VRuRh6Ir (space group Fmm2) was studied in DFT (r2SCAN), where its energy of formation equals -0.18 eV/atom.

ordered Cs₁.₅K₀.₅ReN₃ (space group Cm, #8) was studied in DD-r²SCANH with spin-orbit coupling, where its calculated band gap equals 3.21 eV.

AlZr₅Ge₂N (space group Cmcm, #63) was studied in DFT (r2SCAN), where its bulk modulus equals 141 GPa.

Within r²SCAN+rVV10, a (131)-oriented surface of Cu₃K₂Se₃ (space group Cmcm, #63) (remark: perhaps lowered by a distortion) is found to have a surface energy of 0.28 J/m2.

Within DFT (r2SCAN), rock salt ScAs (no spin) is found to have an energy of formation of -1.59 eV/atom. Measurements on ScAs (Fm-3m) find a formation enthalpy of -268 kJ/mol, or -1.39 eV/atom (298 K, thermochemical tables).

A (31-1)-oriented surface of NiV₄B₄ (space group C2/m, #12) (no spin) was studied in DFT (r2SCAN), where its work function equals 4.78 eV.

anticotunnite Li₂O was studied in harmonic phonons in HSE06 (as a correction to r²SCAN's), where its root-mean-square displacement of O along one axis at 298 K by HSE06 equals 0.084 Å and its mean frequency of O's phonons by HSE06 equals 372 cm⁻¹.

Within DFT (r2SCAN), GaCrB₂O₆ (space group R-3, #148) is found to have a shear modulus of 123 GPa and a Young's modulus of 309 GPa.